When Ga2TeSe [Cm] is calculated with PET-OMat-S+D3(BJ) (machine-learned potential), the volume is 27.2 Å³ per atom.
We ran PBE+D3(BJ) on WMo₃S₅Se₃ [Pm] and found that its volume is 18.3 Å³ per atom.
When Rh₃Si₂ [P3̄m1] is calculated with DFT (PBEsol), the volume is 13.8 Å³ per atom.
When HfAl₂Ru₃ [P3̄m1] is calculated with DFT (PBEsol), the volume is 14.3 Å³ per atom.
When Ni5Ag2 [C2/m] is calculated with EAM (force field), the volume is 13.2 Å³ per atom.
We ran PET-OMat-S (machine-learned potential) on CuNi₃ [Pm3̄m] and found that its volume is 11.0 Å³ per atom.
We ran DFT (PBEsol) on RbGaO₂ [I4₁/amd] and found that its volume is 18.2 Å³ per atom.
We ran DFT-LDA on Te₂Se [C2] and found that its volume is 28.8 Å³ per atom.
When rocksalt lithium fluoride is calculated with SevenNet-0 (machine-learned potential), the volume is 8.5 Å³ per atom. Measurements on it find a volume of 8.17 Å³/atom (diffraction).
We ran PET-OMat-S (machine-learned potential) on CsRb₃Au₇Sn₂ [R3m] and found that its volume is 32.1 Å³ per atom.
When LaFe2Si2 [I4/mmm] is calculated with SevenNet-0 (machine-learned potential), the volume is 16.3 Å³ per atom.
When Cu₄OS [P4̄3m] is calculated with DFT (PBEsol), the volume is 15.5 Å³ per atom.